CrPb2O5 (C2/m) / r2SCAN / V/N 16.2 Å³ per atom; vs expt.: volume 16.27 Å³/atom (293 K, diffraction)
Ni2Si2Y (#139) / PET-OMat-S (machine-learned potential) / V/N 14.9 Å³ per atom; vs expt.: volume 14.97 Å³/atom (diffraction)
CuPt-ordered In0.5Ga0.5Sb, +2% uniaxial strain along [0001] / PBE+D3(BJ) / V/N 32.6 Å³ per atom
O4VW (#65), -1% biaxial strain in the (001) plane / LDA / V/N 9.9 Å³ per atom
O6SeW (#225) / PBEsol / V/N 12.1 Å³ per atom
BaHf2O6Pb (#25) / PBEsol / V/N 14.2 Å³ per atom
titania-II (#60), -1% uniaxial strain along [001] / Buckingham (force field) / V/N 10.0 Å³ per atom; vs expt.: unstrained TiO2 (P42/mnm): volume 10.41 Å³/atom (diffraction)
AgInO6Si2 (#121), at 8 GPa / r2SCAN / V/N 8.9 Å³ per atom
CoLa2O4 (#139), +1% biaxial strain in the (001) plane / SevenNet-l3i5 (machine-learned potential) / V/N 14.0 Å³ per atom; vs expt.: unstrained CoLa2O4 (Cmce): volume 13.50 Å³/atom (diffraction)
ordered MoS1.5Se0.5 (#156) / PET-MAD-S 1.6+D3(BJ) (machine-learned potential) / V/N 18.5 Å³ per atom
tetragonal strontium stannate (#140) / r2SCAN / V/N 13.3 Å³ per atom; vs expt.: SrSnO3 (Pnma): volume 13.13 Å³/atom (diffraction)
thorium germanate (ThGeO4) (#88), +1.5% biaxial strain in the (001) plane / PBEsol / V/N 12.8 Å³ per atom; vs expt.: unstrained ThGeO4 (I41/amd): volume 14.24 Å³/atom (diffraction)
AlIn5N6 (#146), -1.2% biaxial strain in the (0001) plane / PET-OMAD-S (machine-learned potential) / V/N 14.3 Å³ per atom
GeNbSe8SiY (#119) / LDA / V/N 24.6 Å³ per atom
Ba2CeMoS6 (#123) / PBEsol / V/N 25.1 Å³ per atom
ZrCl4 (P2/c), -2.4% biaxial strain in the (001) plane / PET-OMat-S+D3(BJ) (machine-learned potential) / V/N 26.8 Å³ per atom; vs expt.: unstrained ZrCl4 (P2/c): volume 27.82 Å³/atom (diffraction)